Calculations on a neutral Ba-site vacancy (3-fold site) in Ba4N2HBr (R-3m) (32-atom supercell) with r2SCAN yield a net spin moment of the cell of 2 μB and a largest spin moment on one atom of 0.628 μB.

With LDA, we obtain for a Ni dopant on a Sn site in ordered chalcopyrite ZnSnP2 (1 out of 10) (remark: doubtful) a net spin moment of the cell of 0.216 μB and a largest spin moment on one atom of 0.092 μB.

Calculations on Au substituting for Si in SiO2 (P6322) (1 in 12) with r2SCAN yield a net spin moment of the cell of 3 μB and a largest spin moment on one atom of 0.970 μB.

Calculations on a neutral Sr-site vacancy in Cs2SrMgBi2 (P-4m2) (24-atom supercell) with r2SCAN yield a net spin moment of the cell of 2 μB and a largest spin moment on one atom of 0.259 μB.

Calculations on Te substituting for I (next to 4 K and 2 Na) in K3Na2I5 (Immm) (1 in 15) with PBEsol yield a net spin moment of the cell of 1 μB and a largest spin moment on one atom of 0.535 μB.

With LDA+U, we obtain for Cu substituting for Sb (5-fold site) in stibnite Sb2S3 (Pnma) (1 in 16) (remark: doubtful: the moment doesn't fit the electron count, so bands are partly filled on this k-mesh) a net spin moment of the cell of 1.733 μB and a largest spin moment on one atom of 0.372 μB.

Calculations on a neutral Se-site vacancy (3-fold site) in Cs2Li2ThSe4 (C2/m) (27-atom supercell) with MS1 yield a net spin moment of the cell of 0.001 μB and a largest spin moment on one atom of 0.060 μB.

Calculations on Cl substituting for F (next to 1 As) in CuAsF5 (C2/c) (1 in 20) with LDA (remark: not the ground state) yield a net spin moment of the cell of 0.000 μB and a largest spin moment on one atom of 0.000 μB.

With TASK, we obtain for Ti substituting for Ba in BaNiO3 (P63mc) (1 in 6) a net spin moment of the cell of 1.996 μB and a largest spin moment on one atom of 0.601 μB.

Calculations on a neutral Br-site vacancy (site 1 of 2) in Sc7NiBr12 (R-3) (40-atom supercell) with EV93 yield a net spin moment of the cell of 0.996 μB and a largest spin moment on one atom of 0.556 μB.

With PBEsol, we obtain for Ni substituting for Pd (next to 8 Pd, 2 Pt and 2 Rh) in RhPtPd6 (P4/mmm) (1 in 24) (remark: doubtful) a net spin moment of the cell of 4.755 μB.

With r²SCAN+rVV10, we obtain for a Ge dopant on an Al site in K2H2AlOF5 (Cmcm) (1 out of 4) (remark: doubtful: it relaxed to a cell whose proportions differ from the given one's by over 8%) a net spin moment of the cell of 1 μB and a largest spin moment on one atom of 0.291 μB.

With HSE06, we obtain for a Mg dopant on a Ni site (site 1 of 2) in SrNi4O8 (R-3m) (doped with 6.25% magnesium) a net spin moment of the cell of 6 μB and a largest spin moment on one atom of 1.671 μB.

With N12, we obtain for a Ni dopant on a vanadium site in B-V2O5 (1 out of 8) a net spin moment of the cell of 1.002 μB and a largest spin moment on one atom of 0.803 μB.

With LAK, we obtain for a neutral Si vacancy in Li2SiO3 (Cmc21) (36-atom cell) a net spin moment of the cell of 2 μB and a largest spin moment on one atom of 0.778 μB.

Calculations on an Ag dopant on a Se site (site 1 of 2) in ε-InSe (1 out of 16) with r²SCAN+rVV10 (remark: doubtful: the moment doesn't fit the electron count, so bands are partly filled on this k-mesh) yield a net spin moment of the cell of 0.778 μB and a largest spin moment on one atom of 0.064 μB.

Calculations on D019 Fe3Ga with optB88-vdW yield a net spin moment of the cell of 39.77 μB and a largest spin moment on one atom of 2.232 μB. In the lab, Fe3Ga (Fm-3m) shows an ordered moment of 1.7 μB (for Fe).

Calculations on a Cu dopant on a W site in ReO3-type WO3 (doped with 12.5% copper) with PBEsol (remark: doubtful: the moment doesn't fit the electron count, so bands are partly filled on this k-mesh) yield a net spin moment of the cell of 1.815 μB and a largest spin moment on one atom of 0.124 μB.

With LDA+U, we obtain for a Cu dopant on a Zn site in ScAg2ZnF7 (Imm2) (1 out of 4) a net spin moment of the cell of 1 μB and a largest spin moment on one atom of 0.789 μB.

Calculations on a neutral K vacancy in K2LiSb (Cmcm) (32-atom cell) with r2SCAN (remark: doubtful: the moment doesn't fit the electron count, so bands are partly filled on this k-mesh) yield a net spin moment of the cell of 0.756 μB and a largest spin moment on one atom of 0.143 μB.

Calculations on a neutral Re-on-Mo antisite defect in Mo2VReTe8 (Imm2) (24-atom supercell) with r2SCAN (remark: doubtful) yield a net spin moment of the cell of 0.250 μB and a largest spin moment on one atom of 1.106 μB.

Calculations on a Hg dopant on an Ag site in AgMnBr3 (C2/m) (doped with 16.7% mercury) with mTASK yield a net spin moment of the cell of 29 μB and a largest spin moment on one atom of 4.663 μB.

Calculations on a Zr dopant on an In site (4-fold site) in ordered In1.5Al0.5Se3 (Cm) (1 out of 12) with r²SCAN+D3(BJ) (remark: doubtful) yield a net spin moment of the cell of 0.375 μB and a largest spin moment on one atom of 0.067 μB.

Calculations on a neutral Br-site vacancy (next to 3 Fr and 3 Rb) in FrRb2Br3 (P-3m1) (24-atom supercell) with N12 (remark: doubtful) yield a net spin moment of the cell of 0.001 μB and a largest spin moment on one atom of 0.000 μB.

Calculations on Br substituting for S in zinc-blende BeS (F-43m) (6.25% Br) with SOGGA (remark: doubtful) yield a net spin moment of the cell of 0.107 μB and a largest spin moment on one atom of 0.003 μB.

With PBEsol+SOC, we obtain for a C dopant on an O site (site 1 of 3) in Ta2O5 (Cmmm) (1 out of 20) a net spin moment of the cell of 1.996 μB, a largest spin moment on one atom of 0.691 μB and a largest orbital moment on one atom, in size of 0.005 μB.

Calculations on a Na dopant on a Mg site (site 1 of 2) in Mg3In2Ge3N8 (P-4) (1 out of 6) with PBEsol yield a net spin moment of the cell of 1 μB and a largest spin moment on one atom of 0.352 μB.

With HSE06, we obtain for V substituting for Mo in CsScMo2O8 (P-3m1) (1 in 6) a net spin moment of the cell of 1 μB and a largest spin moment on one atom of 0.582 μB.

With LDA, we obtain for a neutral H-site vacancy (4-fold site) in BaCa2Ti2H14 (I4/mmm) (38-atom supercell) a net spin moment of the cell of 1 μB and a largest spin moment on one atom of 0.288 μB.

Calculations on Rb substituting for Sr in Sr2SnO4 (Cmce) (1 in 8) with LDA yield a net spin moment of the cell of 1 μB and a largest spin moment on one atom of 0.492 μB.

Calculations on a Li dopant on a Zn site (4-fold site) in Zn2VO4 (Imma) (1 out of 8) with r2SCAN yield a net spin moment of the cell of 3 μB and a largest spin moment on one atom of 0.730 μB.

Calculations on a Mo dopant on an As site in Co2AsO4Cl (P2_1/m) (1 out of 4) with r²SCAN+rVV10 yield a net spin moment of the cell of 23 μB and a largest spin moment on one atom of 2.584 μB.